DFT results

Mn4FeAl5 [P4/mmm] by DFT-r2SCAN → rms Fermi velocity 3.31 10⁵ m/s, ħω_p,a 2.96 eV, plasma frequency along the b axis 2.96 eV, intraband plasma frequency for c-axis polarisation 3.26 eV
Bi7SnRu16O48 [Cm] by DFT-r2SCAN → atomic volume 12.5 Å³/atom
Y2MgTe4 [R-3m] by r2SCAN+rVV10 → theoretical density 5.27 g/cm3, E_compound − E_competing phases 72 meV per atom, atomization energy per atom 4.36 eV atom⁻¹
CuSn3Ge8Te12 [Cm] by r2SCAN+rVV10 → theoretical density 6.13 g/cm3, E_compound − E_competing phases 54 meV per atom, atomization energy per atom 3.28 eV atom⁻¹, D(EF) 0.26 per eV per atom
K2WO4 [C2/m] by r2SCAN+rVV10 → degree of elongation of the equilibrium particle shape 1.06, flatness of the Wulff construction 1.156, surface area fraction of the dominant form on the equilibrium crystal shape 27 %, ⟨γ⟩_Wulff 0.37 J/m², energy of formation for a particle 5 nanometres in size -2.335 eV atom⁻¹, Wulff shape sphericity Ψ 0.93
ordered Sb2Se1.5S1.5 [Pmc21], Ti substituting for Sb (TiSb) by the study of a defect (r2SCAN+rVV10, against HSE06's band edges) → formation energy of the defect with the Fermi level at mid-gap, under growth conditions that favour it 0.92 eV
ilmenite MgTiO3 by DFT-r2SCAN → atomic volume 10.2 Å³/atom; vs experimental value: volume = 10.25 Å³/atom (diffraction)
Y3GaN2 [P63/mmc] by DFT-r2SCAN → modulus of rigidity 75 GPa, elastic modulus (E) 183 GPa
Ba2Bi3 [Immm] by RPBE (remark: +1.32 eV on another face) → Ead of N using RPBE 1.03 eV
AgZn2AlTe4 [I-4] by r2SCAN+rVV10 → modulus of rigidity 21 GPa, elastic modulus (E) 55 GPa
Cu2GaTe3 [Imm2], (100) surface plane by r2SCAN+rVV10 → specific surface energy 0.56 J/m²
Ag2S [Cmcm] by DFT-HSE06 → calculated band gap 1.71 eV; vs experimental value: Ag2S (P21/c): band gap = 1.0 eV (diffuse reflectance spectroscopy)
DyUN2 [R-3m] by DFT-r2SCAN (remark: 4f moments left out) → net magnetization 0.00 μ_B/atom
W3CoB3 [Cmcm] by DFT-r2SCAN → ΔEf -0.42 eV atom⁻¹
Y5AsS4 [Immm] by DFT-r2SCAN → calculated band gap 0.00 eV
BaPt2Ga5 [Immm] by DFT-r2SCAN → theoretical density 9.13 g/cm3, E_compound − E_competing phases 3 meV per atom, atomization energy per atom 4.14 eV atom⁻¹, D(EF) 0.27 per eV per atom
Zr7Pt3 [P63mc] by DFT-r2SCAN → theoretical density 9.39 g/cm3, E_compound − E_competing phases 5 meV per atom, atomization energy per atom 6.42 eV atom⁻¹, D(EF) 1.04 per eV per atom
Nb16V15TeO80 [Cm] by DFT-PBEsol → ΔEf -2.50 eV atom⁻¹
Pd3Se4 [Fd-3m] by r2SCAN+rVV10 → modulus of rigidity 16 GPa, elastic modulus (E) 45 GPa
AgCu2SbS4 [I-42m] by DFT-HSE06 → calculated band gap 0.97 eV
BiOSe [I4/mmm] by DFT-HSE06 → calculated lowest direct bandgap 1.29 eV
Zn2AlO2N [Cmc21] by DFT-HSE06 → calculated lowest direct bandgap 3.34 eV
Zr2Ir [I4/mcm] by DFT (LDA) → ΔEf -0.67 eV atom⁻¹
DyBi2O4Br [P4/mmm] by DFT-HSE06 (remark: 4f levels left out) → calculated band gap 2.30 eV
LaBiS3 [Pnma] by r2SCAN+rVV10 → net magnetization 0.00 μ_B/atom
ScZrN2 [P4/mmm] by r2SCAN+rVV10 → modulus of rigidity 182 GPa, elastic modulus (E) 439 GPa
HfTa5C6 [C2/m], (10-1) surface plane by the study of adsorption in HSE06+D4 (starting from r2SCAN's structures) → O adsorption energy (HSE06+D4) 0.01 eV
KMgSb [P4/nmm] by r2SCAN+rVV10 → calculated lowest direct bandgap 1.73 eV
Lu2Au2Sn [P4/mbm], (211) surface by DFT-r2SCAN → vacuum work function 3.93 eV
GdMo5O8 [P21/c] by r2SCAN+U → theoretical density 7.15 g/cm3, E_compound − E_competing phases 200 meV per atom
Ag7Cd4NiGe4S16 [P1] by r2SCANh → calculated band gap 1.08 eV
Pr2Ni12Ge7 [P-6], (10-10) surface plane by RPBE → Ead of H using RPBE -0.50 eV, E_ads of CH3 (RPBE) 0.65 eV, ΔE(*H) − ΔE(*CH3) (GGA-RPBE) -1.15 eV